First-principles data

YCu2GeP (space group I4mm, No. 107) by optB88-vdW (remark: doubtful: it includes the strain energy of another functional's geometry) → formation energy -0.54 eV per atom
Co3Mn2Pd2Ni (space group P-4m2, No. 115) by v2-sregTM → magnetic moment 1.77 μB per atom
MnOs4Co2Pd (space group I4/mmm) by DFT-PBEsol → magnetic moment 0.63 μB per atom
Fe2Co7Pt3 (space group Cm, No. 8) by DFT-r2SCAN (remark: doubtful: it relaxed to a cell whose proportions differ from the given one's by over 8%) → magnetic moment 1.72 μB per atom
C2H2N6O4 (space group P21/c, No. 14) by DD-RSH-CAM → calculated band gap 7.40 eV
SrWF6 (space group Fm-3m, No. 225), Fm-3m starting geometry by DFT-r2SCAN → formation energy -3.06 eV per atom
SrPdSb (space group P63/mmc, No. 194) by DFT-PBEsol → density of states within about 0.2 eV of the Fermi level 0.903 states/eV per atom
Ca2CuFeO3Se (space group P4/nmm, No. 129) by DFT-HSE06 → largest spin moment on one atom 4.162 μB; vs experiment: Ca2CuFeO3Se (P-42m): ordered moment = 4.02 μB (for Fe, 8 K, neutron powder diffraction)
theta-aluminum(III) oxide, under +3.38% shear between [100] and [010] by DFT-HSE06 → calculated smallest direct gap 6.868 eV, hole mass (harmonic mean over directions) 4.287 m_e, energy relative to the unstrained cell 4.389 meV/atom, shear stress 4.470 GPa; vs experiment: unstrained Al2O3 (α, R-3c): band gap = 8.8 eV (direct)
Co2NiPt2 (space group R3m, No. 160), fixed Co2NiAl2 cell by HSE12 → density of states within about 0.2 eV of the Fermi level 0.351 states/eV per atom, spin polarisation near the Fermi level -37.53 %, largest spin moment on one atom 2.384 μB
ordered Ba0.75Sr0.25TaIr (space group I4mm, No. 107) by DFT-r2SCAN → lattice constant a 6.424 Å, density 10.07 g/cm³, mean distance to the nearest neighbour 2.896 Å
UPdZn (space group P-62m, No. 189) by DFT-PBEsol (remark: not the ground state) → density 12.66 g/cm³, mean distance to the nearest neighbour 2.673 Å, lattice constant a 6.523 Å, lattice constant c 4.376 Å, mean distance from the Zn site to its 12 nearest neighbours 2.915 Å
ordered MnPd2Si0.5Ge0.5 (space group Amm2, No. 38), moments aligned ferromagnetically by DFT-PBEsol → formation energy -0.39 eV per atom
Sr3Al3Si2SbO14 (space group P321, No. 150), ε_biax = +1.5% in the (0001) plane by DFT-r2SCAN → energy relative to the unstrained cell 2.915 meV/atom, mean in-plane stress, positive in tension 2.652 GPa
dimorphite (tetraarsenic trisulfide) by HSE06+D3 (remark: doubtful: the cell may not be fully relaxed) → calculated band gap 2.97 eV
MoCl6 (space group P-31m), at 2 GPa by rev-vdW-DF2 (remark: doubtful) → hole mass (harmonic mean over directions) 0.581 m_e
orthorhombic indium orthovanadate, pressure: 10 GPa by DFT-HSE06 → calculated smallest direct gap 4.787 eV
MgTiBr6 (space group R-3, No. 148) by WC → hole mass (harmonic mean over directions) 0.578 m_e, shear modulus (Hill average) 18.81 GPa, Young's modulus (Hill average) 46.66 GPa, elastic constant C11 51.06 GPa, elastic constant C12 14.44 GPa
Y6CoBiSb (space group P-6, No. 174), ε_biax = +2% in the (10-10) plane by optB88-vdW (remark: doubtful: the average over energy may be far from the value at the Fermi level itself, and can even change the other way) → density of states within about 0.2 eV of the Fermi level 1.291 states/eV per atom
MgY2GaO (space group P4/mmm, No. 123) by DFT-PBEsol → calculated band gap 0.00 eV
Zr4CN (space group Cmmm, No. 65) by DFT-PBEsol → density of states within about 0.2 eV of the Fermi level 0.637 states/eV per atom
ZnRhSi2 (space group P4/nmm, No. 129) by r2SCAN+SOC → density of states within about 0.2 eV of the Fermi level 0.280 states/eV per atom
ordered Mg0.25Cd0.75S0.25Se0.75 (space group P3m1, No. 156) by PET-OMat-S (machine-learned potential) (remark: without LO-TO splitting) → highest zone-center phonon 290 cm⁻¹
Sn3Si6C (space group Imm2) by r2SCAN+D3(BJ) (remark: doubtful: the k-mesh, or the interpolation on it, may be too coarse) → density of states within about 0.2 eV of the Fermi level 0.121 states/eV per atom